Simulation summary

rhombohedral Nb₂CoAl₃ in R-3m; r2SCAN meta-GGA; rigidity modulus: 115 GPa; Young's modulus (Y): 280 GPa
triclinic Na₇EuGa₆AlGe₅O₂₄(BH₄)₂ in P1; HSE06 hybrid DFT; computed minimum direct band gap: 2.05 eV
ZrTe in R-3m, (0001) surface; r2SCAN meta-GGA; E_surf: 0.07 J m-2
ZnGaSnAs3 in Imm2, (010) surface; r²SCAN+rVV10; E_surf: 0.85 J m-2
monoclinic AlPS₄ in C2/m, no spin; r²SCAN+rVV10; formation energy from the elements: -0.68 eV/atom
orthorhombic Hf₂B₃ in Cmcm, (010)-oriented surface; r2SCAN meta-GGA; work function Φ: 3.97 eV
TaW2 in P-3m1, (0001) surface; r2SCAN meta-GGA; E_surf: 3.57 J m-2
Si27O52 in C2; a learned potential, harmonic, on a structure that the potential relaxed and DFT didn't; lowest zone-center optical phonon frequency (MLIP, imaginary shown as negative): 60 cm⁻¹; ML-potential frequency of the top Gamma-point phonon excluding the LO shift: 1241 cm⁻¹; minimum phonon frequency over cell-doubling q-points with a machine-learned interatomic potential (negative values denote imaginary frequencies): 42 cm⁻¹; most negative phonon frequency (MLIP, 0 if no imaginary modes): 0 cm⁻¹; highest phonon frequency from a machine-learned interatomic potential: 1261 cm⁻¹; average vibrational frequency calculated with a machine-learned force field: 570 cm⁻¹
orthorhombic Hf₂TaWC₄ in Pmmn; DFT (PBEsol); rigidity modulus: 193 GPa; Young's modulus (Y): 480 GPa
triclinic AgVP₂Se₆ in P1; r²SCAN+rVV10; formation energy from the elements: -0.38 eV/atom
monoclinic Sr₃WO₆ in P2₁/c; r²SCANh; magnetization M: 0.00 μB/atom
triclinic K₁₂Ti₁₁RuS₃₀ in P1; r²SCANh; computed energy gap: 1.51 eV
cubic Ac₃O₄ in I-43d; r2SCAN meta-GGA; largest local moment: 0.06 μB; spontaneous magnetization: 0.09 T; absolute spin polarisation at the Fermi level: 68 %
rhombohedral Zr₄W₅Mo₃ in R-3m; r2SCAN meta-GGA; rigidity modulus: 80 GPa; Young's modulus (Y): 213 GPa
orthorhombic TbSnGe in Cmcm, (010)-oriented surface; RPBE; RPBE ΔE_ads(*H): -0.09 eV
half-Heusler TiPtSn in F-43m; r2SCAN meta-GGA; bulk modulus K: 151 GPa
orthorhombic Ca₅LaGe₃ in Imm2; r2SCAN meta-GGA; rigidity modulus: 24 GPa; Young's modulus (Y): 60 GPa
monoclinic NaAgGaAlO₄ in Pc; HSE06 hybrid DFT; magnetization M: 0.00 μB/atom
triclinic NiIn₃V₄O₁₆ in P-1; r²SCAN+U; atomic volume: 12.9 Å^3/atom
triclinic Ru₅ZnAl₇ in P-1; r2SCAN meta-GGA; RMS Fermi velocity vF,rms: 4.18 10⁵ m/s; intraband plasma frequency for a-axis polarisation: 3.04 eV; b-axis plasma frequency: 3.19 eV; ωp (E ∥ c): 3.21 eV
monoclinic RbCuGaAlS₄ in C2/c; r2SCAN meta-GGA; mass density: 3.47 g/cm³; energy relative to competing phases: 8 meV atom⁻¹; cohesive energy of the solid: 3.98 eV/atom
orthorhombic Na₂Sr₅Ca₄Sn₃O₄ in Cmmm, (010)-oriented surface; r²SCAN+rVV10; E_surf: 0.96 J m-2
tetragonal In₁₅GaN₁₆ in P-42m; r²SCAN+rVV10; magnetization M: 0.00 μB/atom
cubic Rb₂LiLaH₆ in Fm-3m; HSE06 hybrid DFT; computed energy gap: 2.84 eV
monoclinic CsRb₃Cd₄Cl₁₂ in Pm, (001)-oriented surface; r²SCAN+rVV10; E_surf: 0.35 J m-2
MgBe10C4N2 in P-4m2; r2SCAN meta-GGA; magnetization M: 0.00 μB/atom
wolframite-type NiMoO₄ in P2/c; r²SCAN+U; largest local moment: 1.69 μB; spontaneous magnetization: 0.00 T; energy change from FM to the most stable non-FM ordering: -10 meV per magnetic atom; vs experiment: NiMoO4 (C2/m): ordered moment 1.45 μB (for Ni, 1.5 K, neutron powder diffraction)
triclinic GdGe₃₉AsSe₃₂S₇ in P1; HSE06 hybrid DFT; computed energy gap: 1.47 eV
rhombohedral Ge₂TeSe in R3m, (11-20)-oriented surface; r²SCAN+rVV10; E_surf: 0.46 J m-2
tetragonal Ba₂YRe₂Co₂Si₄ in I-4m2, (001)-oriented surface; r2SCAN meta-GGA; E_surf: 0.24 J m-2
Sc2Os in I4/mcm, (321) surface; r2SCAN meta-GGA; work function Φ: 3.29 eV
cubic KNa₂Sb in Fm-3m; r²SCAN+rVV10; formation energy from the elements: -0.60 eV/atom